DFT results

1T-TiTe2 in P-3m1 was studied in PBE (remark: doubtful), where its intraband plasma frequency ω_p (E ∥ c) equals 1.801 eV.
hexagonal HfTiN₂ in P6̄m2, #187 was studied in optB88-vdW (remark: without LO-TO splitting), where its highest optical phonon frequency at Γ equals 660 cm-1.
Within HSE06@PBE, tetragonal Al₅Ga₃N₈ in P4̄, #81 (-3.6% biaxial strain in the (100) plane) is found to have a calculated band gap of 4.43 eV.
hexagonal ScMn₆Sn₆ in P6/mmm, #191 (spins alternating (10-11) planes) was studied in PBEsol, where its average volume per atom equals 16.8 Å³ per atom.
rutile titanium dioxide in P4₂/mnm, #136 was studied in SCAN, where its calculated direct band gap equals 2.254 eV. When TiO2 (P42/mnm) is measured, the smallest direct gap is 3.2 eV (rutile).
orthorhombic sodium tungstate (Na₂WO₄) in Cmcm, #63 was studied in PET-OMat-S (machine-learned potential), where its lowest optical-branch frequency at the BZ center (negative for an imaginary mode) equals 25.59 cm-1.
Within PBE, tetragonal Dy₇V₄InGe₁₂ in P4/m, #83 is found to have a ΔH_f of -0.51 eV per atom.
ZnGa2GeO6 in P-6m2 (on the lattice of ZnIn2GeO6) was studied in LDA, where its calculated band gap equals 0.00 eV.
Within HSE06@PBE, orthorhombic zirconium diselenide (ZrSe₂) in Pca2₁, #29 is found to have a calculated band gap of 1.41 eV. Experimentally, ZrSe2 (1T, P-3m1) has a band gap of 1.2 eV.
hexagonal Li₉Sn₄ in P6₃/mmc, #194 (+1.6% biaxial strain in the (0001) plane) was studied in PW91, where its average DOS within approximately ±0.4 eV of the Fermi level equals 0.234 states/eV per atom.
MnNi2Ge2 in Cmcm was studied in LDA (remark: doubtful), where its unit-cell edge length a equals 3.960 Å, its lattice parameter b equals 6.671 Å, its c-axis lattice parameter equals 9.616 Å, its density equals 8.304 g/cm³, its mean NN distance equals 2.309 Å and its minimum first-shell coordination distance d_min of Mn equals 2.545 Å.
trigonal ScCu₂InO₄ in P3̄m1, #164 was studied in PBE, where its isotropic shear modulus μ (Hill approximation) equals 39.81 GPa, its polycrystalline Young's modulus (Hill) equals 108.1 GPa, its elastic stiffness constant C11 equals 181.1 GPa, its elastic stiffness constant C12 equals 67.31 GPa and its elastic stiffness constant C13 equals 94.20 GPa.
monoclinic Fe₃Ni₃P₂ in C2, #5 was studied in PBE, where its highest spin magnetic moment among all atomic sites equals 2.330 Bohr magnetons.
monoclinic Nb₃AsP₂ in Cm, #8 was studied in LAK (remark: doubtful: it includes the strain energy of another functional's geometry), where its ΔH_f equals -0.88 eV per atom.
Within PET-OMAD-S (machine-learned potential), monoclinic Hf₂CN in C2/m, #12 (C2/m order) is found to have a ΔH_f of -1.36 eV per atom.
Within AM05, CsO in Immm (at 1 GPa) is found to have a calculated band gap of 2.04 eV.
tetragonal Ni₈CP in P4/mmm, #123 was studied in PBEsol, where its average volume per atom equals 11.6 Å³ per atom.
Within r2SCAN, monoclinic PtNi₃GeSi₃ in Pm, #6 (+3% uniaxial strain along [001]) is found to have an average DOS within approximately ±0.2 eV of the Fermi level of 0.339 states/eV per atom, a strain energy E_s of 5.726 meV atom⁻¹ and a uniaxial normal stress (compression negative) of 4.288 GPa.
tetragonal Hf₂ZrTiO₈ in P4̄2m, #111 (-3% biaxial strain in the (001) plane) was studied in PBE, where its mean in-plane stress σ_∥ (positive = tensile) equals -14.14 GPa.
Within r2SCAN, ThAu in Cmcm (+0.5% biaxial strain in the (001) plane) is found to have an average DOS within approximately ±0.2 eV of the Fermi level of 1.042 states/eV per atom, an avg. Fermi velocity v_F of 3.401 10⁵ m/s, a strain energy E_s of 0.432 meV atom⁻¹ and a mean in-plane stress σ_∥ (positive = tensile) of 0.549 GPa.
hexagonal TaNbN₂ in P6̄m2, #187 was studied in r2SCAN+D3(BJ)-ATM (remark: without LO-TO splitting), where its highest optical phonon frequency at Γ equals 674 cm-1.
Within SevenNet-l3i5 (machine-learned potential), orthorhombic FeCoPdAu in Pmmm, #47 (+1.5% shear strain between [001] and [100]) is found to have a strain energy E_s of 0.870 meV atom⁻¹ and a stress in shear of 1.309 GPa.
Within PW91, SrI2 in Fm-3m is found to have an average volume per atom of 43.6 Å³ per atom. When SrI2 (Pbca) is measured, the volume is 41.18 Å³/atom (diffraction).
trigonal MgCuNF in P3m1, #156 was studied in SevenNet-0 (machine-learned potential), where its lowest optical-branch frequency at the BZ center (negative for an imaginary mode) equals -124.8 cm-1.